formula  symmetry  case  functional  remark  result  experimental value
Li4SrCS  P-6m2  -  PBEsol  -  ΔEf -0.15 eV atom⁻¹  -
Li2SOH2  P1  P1 atomic arrangement with 58% mixed pairs  PBEsol  -  electron effective mass m* 0.51 mₑ  -
In3AlGa2P3Sb3  P31m  on the lattice of In3AlGa2As3Sb3  PET-MAD-S 1.6 (machine-learned potential)  -  Voigt–Reuss–Hill shear modulus 28.09 GPa; Hill-averaged Young's modulus 69.71 GPa; C11 86.20 GPa; C12 28.71 GPa; C13 17.39 GPa; C33 103.8 GPa  -
chromium sulfide chloride (CrSCl)  Pmmn  under biaxial strain of +1% in the (001) plane  TASK  -  hole conductivity effective mass (directional harmonic mean) 0.570 mₑ; maximum atom-resolved spin moment 3.042 Bohr magnetons  -
Cr2FePtNi2  P4mm  -  PBEsol  -  reflectance at 589 nm 70.55 %; n(589 nm) 3.274; optical constant k at λ = 589 nm 5.119; n(193 nm) 1.099; optical constant k at λ = 193 nm 2.023  -
D019 WCo3  P6_3/mmc  -  AM05  doubtful: it includes the strain energy of another functional's geometry  ΔEf -0.12 eV atom⁻¹  -
Bi2Sb2O3  R-3m  -  vdW-DF3-opt2  -  N(E) within ~0.2 eV of EF 0.156 states/eV per atom  -
Ta4BC  P4/mbm  -  HSE12s  -  N(E) within ~0.4 eV of EF 0.377 states/eV per atom  -
MgTaPt6  P4/mmm  -  r2SCAN  -  N(E) within ~0.2 eV of EF 0.492 states/eV per atom; Voigt–Reuss–Hill shear modulus 107.0 GPa; Hill-averaged Young's modulus 279.3 GPa; C11 349.0 GPa; C12 179.6 GPa; C13 187.5 GPa  -
PtAu2Cu4  Cmmm  -  LDA  -  N(E) within ~0.2 eV of EF 0.321 states/eV per atom  -
CaCrMnP2  I-4m2  -  PET-OMat-S (machine-learned potential)  without LO-TO splitting  maximum zone-center phonon frequency (no LO-TO splitting) 393 cm^-1  -
zirconium trisulfide (ZrS3)  Cmcm  +0.5% [001] uniaxial strain  GFN1-xTB (tight binding)  doubtful: it relaxed to a cell whose proportions differ from the given one's by over 8%  electron effective mass m* 0.58 mₑ  -
FeCo5Al2  I4/mmm  -  MACE-MPA-0 (machine-learned potential)  -  V/N 11.6 A^3/atom  -
NbTi4N5  I4/mmm  -  r2SCAN  -  C33 637.2 GPa; C44 156.7 GPa; νH 0.241; aggregate compressional wave velocity VP 9.578 km s⁻¹; transverse elastic wave velocity in the polycrystal 5.593 km s⁻¹; Debye temperature from elastic constants 864.0 K  -
TiSe2  R-3m  +2.4% biaxial strain in the (0001) plane  HSE12s  doubtful  calculated Eg^dir 0.944 eV  TiSe2 (P-3c1): band gap 0.15 eV (film, 1 layer, 10 K, ARPES)
antimony telluride (Sb2Te3)  R-3m  lattice parameters set to Pt2Te3 values  SCAN  -  calculated band-gap energy 0.00 eV  unstrained Sb2Te3 (tetradymite, R-3m): band gap 0.3 eV (298 K)